F4 Sr1 Ti1 (space group I4_1/amd, #141) by r2SCAN+U => largest atomic moment 1.52 μB, magnetisation 0.28 T, lead of parallel spins over the best other order 1 meV per magnetic atom
Cr1 F4 Hg1 Rb2 (space group I4/mmm, #139) by r2SCAN+U => largest atomic moment 2.90 μB, magnetisation 0.00 T, lead of parallel spins over the best other order -43 meV per magnetic atom
RbTcF4 (space group C2/c) by r2SCAN+rVV10 => largest atomic moment 2.27 μB, magnetisation 0.47 T
Br3 Ti1 (space group Pm-3m, #221) by rev-vdW-DF2 => largest atomic moment 0.84 μB, magnetisation 0.09 T, size of the spin polarisation at Fermi level 97 %, lead of parallel spins over the best other order 11 meV per magnetic atom
Na5NiO2(CO3) (space group Pmm2) by r²SCAN => largest atomic moment 0.83 μB, magnetisation 0.00 T, lead of parallel spins over the best other order -3 meV per magnetic atom
Gd1 Li1 Sn1 (space group P-62m, #189) by r²SCAN => largest atomic moment 7.16 μB, magnetisation 0.00 T, size of the spin polarisation at Fermi level 0.0 %, lead of parallel spins over the best other order -18 meV per magnetic atom
Ni1 O2 Rb1 (space group Cmcm, #63) by r²SCAN (remark: the magnetic order is undecided) => largest atomic moment 0.64 μB, magnetisation 0.00 T, size of the spin polarisation at Fermi level 0.0 %, lead of parallel spins over the best other order -0.4 meV per magnetic atom
CmHfTa3C5 (space group P21/m) by r²SCAN (remark: the magnetic order is undecided) => largest atomic moment 6.31 μB, magnetisation 0.00 T, size of the spin polarisation at Fermi level 0.0 %, lead of parallel spins over the best other order -4 meV per magnetic atom
NpB2C (space group R-3m) by GGA-PBE => largest atomic moment 2.93 μB, magnetisation 0.00 T, size of the spin polarisation at Fermi level 0.0 %, lead of parallel spins over the best other order -2 meV per magnetic atom [measured: ordered moment 0.3 μB (for Np, 4 K, 237Np Mössbauer spectroscopy)]
LaFe3P (space group P4/nmm) by GGA-PBE => largest atomic moment 2.53 μB, magnetisation 0.00 T, size of the spin polarisation at Fermi level 0.0 %, lead of parallel spins over the best other order -1.2 meV per magnetic atom
H4 Mn1 O4 (space group Pc, #7) by r2SCAN+rVV10 => largest atomic moment 2.41 μB, magnetisation 0.00 T, lead of parallel spins over the best other order -11 meV per magnetic atom
Na1 O4 V2 (space group C2/m, #12) by GGA-PBE => largest atomic moment 1.02 μB, magnetisation 0.00 T, size of the spin polarisation at Fermi level 0.0 %, lead of parallel spins over the best other order -7 meV per magnetic atom
Au3 Er11 (space group P2_1/m, #11) by r²SCAN (remark: 4f moments left out; the magnetic order is undecided) => largest atomic moment 0.20 μB, magnetisation 0.04 T, size of the spin polarisation at Fermi level 8 %
Ca2 O6 Re1 Ti1 (space group P2_1/c, #14) by r²SCAN => largest atomic moment 1.17 μB, lead of parallel spins over the best other order -391.5 meV per magnetic atom
O7 V4 (space group P-1, #2) by r2SCAN+U => largest atomic moment 1.32 μB, magnetisation 0.63 T, lead of parallel spins over the best other order 19.7 meV per magnetic atom
Gd1 Hg3 Tl2 (space group P6_322, #182) by r²SCAN => largest atomic moment 7.28 μB, magnetisation 0.00 T, size of the spin polarisation at Fermi level 0.0 %, lead of parallel spins over the best other order -6 meV per magnetic atom
Br6 Cs2 Mo1 Na1 (space group Fm-3m, #225) by r2SCAN+rVV10 (remark: the magnetic order is undecided) => largest atomic moment 2.18 μB, magnetisation 0.00 T, lead of parallel spins over the best other order -5 meV per magnetic atom
Ba1 Co1 F4 (space group Cmc2_1, #36) by r²SCAN => largest atomic moment 2.54 μB, magnetisation 0.00 T, lead of parallel spins over the best other order -46 meV per magnetic atom [measured: ordered moment 3.4 μB (for Co, 4.7 K)]
Ca4Co3O9 (space group P1) by r2SCAN+U (remark: the magnetic order is undecided) => largest atomic moment 1.21 μB, magnetisation 0.00 T, lead of parallel spins over the best other order -1 meV per magnetic atom
Co6 Fe6 Sc1 (space group C2/m, #12) by GGA-PBE => largest atomic moment 2.79 μB, magnetisation 1.89 T, size of the spin polarisation at Fermi level 44 %, lead of parallel spins over the best other order 139 meV per magnetic atom
RbEuP2O7 (space group R3m) by r²SCAN (remark: the magnetic order is undecided) => largest atomic moment 5.92 μB, magnetisation 0.37 T, lead of parallel spins over the best other order 0.0 meV per magnetic atom
Cr1 Nb1 O6 Sr2 (space group Fm-3m, #225) by HSE => largest atomic moment 2.39 μB, magnetisation 0.00 T, lead of parallel spins over the best other order -24 meV per magnetic atom
RbVI3 (space group P63/mmc) by r2SCAN+U => largest atomic moment 2.68 μB, magnetisation 0.00 T, lead of parallel spins over the best other order -53 meV per magnetic atom [measured: ordered moment 1.4 μB (for V, extrapolated to 0 K)]
Mn2FeZn (space group Cmmm) by r²SCAN => largest atomic moment 3.61 μB, magnetisation 0.00 T, size of the spin polarisation at Fermi level 0.0 %, lead of parallel spins over the best other order -37 meV per magnetic atom
TiVBr2Cl2 (space group P2/c) by r2SCAN+rVV10 => largest atomic moment 2.36 μB, magnetisation 0.00 T, lead of parallel spins over the best other order -160 meV per magnetic atom
Cl12 Fe4 Rb3 (space group R-3, #148) by r2SCAN+U+rVV10 => largest atomic moment 4.01 μB, magnetisation 0.00 T, lead of parallel spins over the best other order -107 meV per magnetic atom
As4 Fe4 Na3 (space group P4mm, #99) by r²SCAN => largest atomic moment 2.92 μB, magnetisation 0.00 T, size of the spin polarisation at Fermi level 0.0 %, lead of parallel spins over the best other order -234 meV per magnetic atom
O3 Re1 Sr1 (space group Pm-3m, #221) by r²SCAN => largest atomic moment 1.17 μB, magnetisation 0.00 T, lead of parallel spins over the best other order -423 meV per magnetic atom
Ga1 Mn3 Ni1 Zn1 (space group P3m1, #156) by GGA-PBE => largest atomic moment 3.20 μB, magnetisation 0.00 T, size of the spin polarisation at Fermi level 0.0 %, lead of parallel spins over the best other order -42 meV per magnetic atom
O13 Sb4 Tl4 (space group F-43m, #216) by r²SCAN (remark: the magnetic order is undecided) => largest atomic moment 0.51 μB, magnetisation 0.08 T, size of the spin polarisation at Fermi level 16 %
Cs4IrO4 (space group C2/m) by r²SCAN => largest atomic moment 1.17 μB, magnetisation 0.00 T, lead of parallel spins over the best other order -5 meV per magnetic atom
Br1 Cl4 Cs2 Pd1 (space group P4/mmm, #123) by HSEsol => largest atomic moment 0.24 μB, magnetisation 0.02 T